## alpha-cristobalite SiO2 [P41212], neutral Si vacancy, 24-atom cell, O-rich
PBEsol+D3(BJ) results
remark: doubtful: it includes the strain energy of another functional's geometry
energy of formation: 7.19 eV

## Sc3AlN4 [#12], (010) facet, slab thickness = 7.8 Å
HSEsol results
calculated E_gap: 1.66 eV

## tin(IV) oxide [#154], (0001) facet, slab thickness = 6.3 Å
DFT-PBE results
E_vac − E_VBM: 7.78 eV
observed: SnO2 (rutile, P42/mnm): ionisation energy 8.5 eV

## Ti2HfCN2 [#164]
SevenNet-l3i5 (machine-learned potential) results
modulus of rigidity (Hill average): 142.6 GPa
VRH-averaged elastic modulus E: 354.8 GPa
single-crystal elastic constant C11: 412.8 GPa
single-crystal elastic constant C12: 143.2 GPa
single-crystal elastic constant C13: 139.3 GPa
single-crystal elastic constant C33: 407.6 GPa

## Ga5AlP6 [#156], neutral phosphorus vacancy (V_P) (site 5 of 6), cell size N_atoms = 48
DFT-PBE results
remark: doubtful: the moment doesn't fit the electron count, so bands are partly filled on this k-mesh
cell spin magnetic moment: 0.556 Bohr magnetons
maximum site-projected spin moment: 0.039 Bohr magnetons

## CoAg, (11-20) film, slab thickness ca. 8 Å, Miller indices {110} in the underlying cubic lattice, Ru substitution at the outermost Ag positions
DFT-PBE results
density of electronic states g(E) within roughly 0.2 eV on either side of the Fermi level: 1.227 states/eV per atom
spin polarization P close to the Fermi level: -73.27 %
maximum site-projected spin moment: 1.973 Bohr magnetons

## vanadium monoboride [#225], (110) facet, slab thickness = 7.6 Å
DFT-PBE results
work function: 4.31 eV

## IrPt3Si4 [#6], cobalt-on-iridium substitution (Co_Ir), 1 out of 4
DFT-r2SCAN results
density of electronic states g(E) within roughly 0.4 eV on either side of the Fermi level: 0.222 states/eV per atom

## BaCuP [#194], neutral hydrogen interstitial (H_i), cell size N_atoms = 24
RPBE results
density of electronic states g(E) within roughly 0.4 eV on either side of the Fermi level: 0.209 states/eV per atom

## rock-salt magnesium selenide, (001) facet, slab thickness = 10.9 Å
HSE06@PBE results
calculated minimum direct band gap: 3.272 eV
observed: bulk MgSe (zincblende, F-43m): band gap 4.0 eV

## Al3In2GaTe2Se4, sheet
HSE06@PBE results
remark: doubtful
conduction band minimum below the vacuum level: 3.61 eV

## fcc aluminium, (001) facet, slab thickness = 4.0 Å
DFT (LDA) results
work function: 4.48 eV
observed: work function 4.41 eV (fcc, (001) face)

## hexagonal ReB2 [P63/mmc], C substituting for B, 1 in 16
DFT-r2SCAN results
cell parameter a: 2.900 Å
lattice parameter c: 7.461 Å
mean dopant–neighbour distance over the 3 closest atoms: 1.786 Å
relative change in volume per atom: -0.580 %

## PbSnS2 [#166], (11-20) facet, slab thickness = 8.4 Å
HSEsol results
conduction band minimum below the vacuum level: 3.34 eV

## Au5Ga [R32], neutral Au vacancy (next to 10 Au and 2 Ga), 24-atom cell
DFT-PBEsol results
average outward displacement of the defect's nearest neighbors: -0.073 Å
displacement d_max of the most displaced host atom: 0.166 Å

## YPb2VO6 [#38], (010) facet, slab thickness = 9.3 Å
DFT-PBEsol results
surface energy σ: 0.67 J m⁻²

## Sc4AlN5 [#12], (100) facet, slab thickness = 9.0 Å
DFT-r2SCAN results
work function: 3.39 eV

## wurtzite boron nitride, neutral boron vacancy (V_B), 48-atom supercell, N-rich conditions
PET-OMat-S (machine-learned potential) results
energy of formation: 5.61 eV

## Mo4SSe4Te3 [#156], tantalum-on-molybdenum substitution (Ta_Mo) (site 1 of 4), 1 out of 12
rev-vdW-DF2 results
cell parameter a: 3.383 Å
mean dopant–neighbour distance over the 6 closest atoms: 2.671 Å
relative change in volume per atom: 0.510 %

## LiYGa4 [#187], neutral lithium vacancy (V_Li), cell size N_atoms = 36
DFT-PBE results
density of electronic states g(E) within roughly 0.4 eV on either side of the Fermi level: 0.119 states/eV per atom

## β-Si3N4 [P63/m], (0001) surface, 5.9 Å film
PBE0@PBE results
E_vac − E_VBM: 7.44 eV

## Ge2SSe3 [#5], boron-on-germanium substitution (B_Ge) (next to 2 S and 2 Se), 1 out of 12
DFT-r2SCAN results
cell spin magnetic moment: 0.949 Bohr magnetons
maximum site-projected spin moment: 0.144 Bohr magnetons

## CdHgZnS3 [#8]
DFT-PBE results
remark: doubtful
static dielectric constant: 14.3

## baddeleyite-type titanium(IV) oxide, (010) facet, slab thickness = 7.3 Å
DFT-PBE results
E_vac − E_VBM: 5.69 eV
observed: TiO2 (anatase, I41/amd): ionisation energy 7.3 eV (valence band maximum relative to vacuum)

## Sn2SSeTe2 [#156], neutral tellurium vacancy (V_Te) (site 2 of 2), 24-atom supercell, referenced to the pure elements
DFT (LDA) results
energy of formation: 0.50 eV

## wurtzite CdTe [P63mc], neutral H interstitial, 36-atom cell
DFT-PBEsol results
displacement d_max of the most displaced host atom: 0.606 Å

## InGaAsBi [R3m]
DFT-PBE results
cell parameter a: 4.460 Å
lattice parameter c: 21.82 Å
D_calc: 6.210 g/cm3
average distance from each atom to its closest neighbor: 2.618 Å
minimum atomic pair distance r_min: 2.506 Å

## HfZrS4 [#10], sheet, 2-layer-thick film
optB88-vdW results
E_vac − E_VBM: 6.45 eV

## PtPdCo2Si4 [#6]
MACE-MPA-0 (machine-learned potential) results
formation energy from the elements: -0.59 eV/atom

## CdZn4Se3Te2 [R3m]
DFT-PBEsol results
modulus of rigidity (Hill average): 21.62 GPa
VRH-averaged elastic modulus E: 57.25 GPa
single-crystal elastic constant C11: 85.05 GPa
single-crystal elastic constant C12: 38.91 GPa
single-crystal elastic constant C13: 34.67 GPa
single-crystal elastic constant C33: 103.1 GPa

## In2AlGaS6 [#146]
PBE+D3 results
remark: doubtful: it includes the strain energy of another functional's geometry
mixing energy relative to InGaS3 and InAlS3 in the R3c structure: -0.680 meV atom⁻¹

## Li2LuCl5 [#87]
DFT (LDA) results
formation energy from the elements: -2.15 eV/atom